Computed values

At the r²SCAN level, NTi6 (space group P-31m) shows a min. optical phonon freq. at Γ (imag. as negative) of 171.6 1/cm. According to optPBE-vdW, GeLi2PbS2SeTe (space group Cm) has a CBM effective mass of 0.40 m_e. According to r²SCAN, RbBa2TaO5 (space group Immm) has a V/N of 17.8 Å³/atom. According to rMS-RPBEl, C2GeSTi4 (space group P-6m2) has a V/N of 13.0 Å³/atom. According to r²SCAN, A15-type GeV3 (-1.2% uniaxial deformation along [110]) has a density of states within about 0.2 eV of the Fermi energy of 1.386 states/eV per atom, an elastic strain energy of 0.701 meV atom⁻¹ and a uniaxial tensile stress (negative in compression) of -1.664 GPa. At the HSE06 level, CsSnGaF6 (space group P1) (-2.4% uniaxial strain along [001]) (remark: doubtful: this method may have relaxed the cell to another structure than the given one) shows a calculated E_gap of 5.58 eV. According to PBEsol, Ag4Al (space group C2/m) has a density of states within about 0.2 eV of the Fermi energy of 0.280 states/eV per atom, a shear modulus (VRH average) of 25.63 GPa, a modulus of elasticity (Hill average) of 71.75 GPa, a Drude ħω_p (rms average over x, y and z) of 8.247 eV, a direction-averaged resistivity scaling figure of merit (ρ0λ) of 9.186 10⁻¹⁶ Ω m² and a Poisson's ratio νH in the Hill approximation of 0.400. At the PBEsol level, ErFSe (space group P4/nmm) shows a V/N of 17.1 Å³/atom. When ErFSe (Pnma) is measured, the volume is 21.06 Å³/atom (diffraction). At the PET-MAD-S 1.6+D3(BJ) (machine-learned potential) level, In4P3Sb (space group Amm2) shows a formation energy per atom of -0.27 eV per atom. At the PET-OMat-S (machine-learned potential) level, AsLi3O4 (space group I-42m) shows a min. optical phonon freq. at Γ (imag. as negative) of 249.9 1/cm. According to MACE-MPA-0 (machine-learned potential), Ca2KO5Ta (space group Immm) has a V/N of 14.8 Å³/atom. According to r²SCAN, CuIn2PSe2 (space group I-4m2) (at 2 GPa) has a relative change in volume ΔV/V0 of -2.893 %. At the r²SCAN level, corundum O3V2 ((10-10) in-plane biaxial strain of -3%, no out-of-plane cell relaxation) (remark: doubtful) shows a min. optical phonon freq. at Γ (imag. as negative) of 218.0 1/cm. At the PBEsol level, AgAuNiSr (space group R3m) shows an elastic constant C13 of 25.72 GPa, an elastic constant C33 of 80.89 GPa, an elastic constant C44 of 12.71 GPa, a Poisson's ratio νH in the Hill approximation of 0.319, a polycrystalline longitudinal sound velocity of 3.216 km s⁻¹ and a polycrystalline transverse sound velocity of 1.657 km s⁻¹. At the r²SCAN level, Mg2Se3TeZn2 (space group Cm) shows a V/N of 22.5 Å³/atom. At the r²SCAN level, Si3Sn (space group Imm2) (remark: without LO-TO splitting) shows a highest optical phonon frequency at Γ of 468 1/cm.